Simulation summary

Experimentally, BAs (F-43m) has a band gap of 1.82 eV (zincblende) and a smallest direct gap of 4.12 eV (zinc blende, 300 K, spectroscopic ellipsometry). At the QSGW with the vertex level, c-BAs shows an E_g (QSGW with vertex corrections) of 2.13 eV and a minimum vertical gap E_g,dir at the vertex-corrected QSGW level of 4.37 eV.